DFT results

LaNbB4 in P6/mmm / PET-OMat-S (machine-learned potential) / volume per atom 11.3 Å³ per atom
Hf8Ni4As3P in Cm, +1.5% biaxial strain in the (001) plane / r²SCAN / volume per atom 17.1 Å³ per atom
VTiTaSi3 in Imm2, No. 44 / GGA-PBEsol / volume per atom 15.6 Å³ per atom
AuSe2Br6 in P-1, No. 2, under 1 GPa pressure / r2SCAN+D3(BJ) / volume per atom 29.0 Å³ per atom
cubic perovskite strontium metasilicate / HSE / volume per atom 9.7 Å³ per atom; vs measured: SrSiO3 (C2/c): volume = 14.87 Å³/atom (293 K, diffraction)
Fe2Co4Si3Ge in Pmm2, No. 25, +2% uniaxial strain parallel to [001] / GGA-PBEsol / volume per atom 11.8 Å³ per atom
CsUAgSe3 in Cmcm / PET-OMat-S (machine-learned potential) / volume per atom 31.5 Å³ per atom; vs measured: volume = 29.85 Å³/atom (153 K, diffraction)
Mo2CuCo5 in Amm2, No. 38 / GGA-PBEsol / volume per atom 11.3 Å³ per atom
Yb2CN2O2 in P-3m1, No. 164 / GGA-PBEsol / volume per atom 12.9 Å³ per atom
C6Cl4Se6Ru2 in C2/m, at 2 GPa / rVV10 / volume per atom 24.3 Å³ per atom
TaSn2SSe5 in P3m1, No. 156 / rev-vdW-DF2 / volume per atom 24.2 Å³ per atom
hafnium oxide in Pbcn, No. 60 / MS-PBEl / volume per atom 12.3 Å³ per atom; vs measured: HfO2 (P21/c): volume = 11.53 Å³/atom (diffraction)
Eu2Pd2Al in Fdd2, No. 43 / PET-OMat-S (machine-learned potential) / volume per atom 23.3 Å³ per atom
Lu3Si in Pm-3m / PET-MAD-S 1.6 (machine-learned potential) / volume per atom 22.7 Å³ per atom
CaPbCu4O6 in Pmm2, No. 25 / GGA-PBEsol / volume per atom 13.0 Å³ per atom
aluminum niobate in P21212, No. 18, ε_biax = -1% in the (100) plane / optPBE-vdW / volume per atom 10.3 Å³ per atom
SrRhO6I in P312, No. 149 / SevenNet-0+D3(BJ) (machine-learned potential) / volume per atom 14.3 Å³ per atom
Zr3IrCoNiAl3 in P-6 / r²SCAN / volume per atom 16.2 Å³ per atom
ytterbium niobate in I41/amd, No. 141 / r²SCAN / volume per atom 13.9 Å³ per atom
TiRu6Si5 in Cmmm, No. 65, +1% uniaxial strain parallel to [010] / r²SCAN / volume per atom 12.7 Å³ per atom
CsRbMnCl4Br2 in I-4m2, No. 119 / HSE / volume per atom 31.7 Å³ per atom
FeCo3Si2 in C2/m, at 2.5 GPa / GGA-PBEsol / volume per atom 10.4 Å³ per atom
NbCoNiCu in Pmmm, No. 47 / HSE / volume per atom 12.3 Å³ per atom
CeAgCd2 in P42/mmc / GGA-PBEsol / volume per atom 22.7 Å³ per atom